Calculated properties

MoS₂Se₂W (P3m1, trigonal), -2.4% biaxial strain parallel to (0001) | HSE06@PBE | calculated minimum vertical band gap: 2.401 eV [measured: MoS2Se2W (alloy, P63/mmc): optical gap = 1.74 eV (nanostructure, UV-Vis absorbance)]
Cu₂GaO₄Sc (P3̄m1, trigonal), 3 GPa | r²SCAN0 | calculated minimum vertical band gap: 4.900 eV
O₆SnSr₂Zr (Fm3̄m, cubic) | DFT-PBE | calculated minimum vertical band gap: 3.985 eV
ordered Cd₀.₅Hg₀.₅Se (P3m1, trigonal) | B3LYP | calculated minimum vertical band gap: 0.791 eV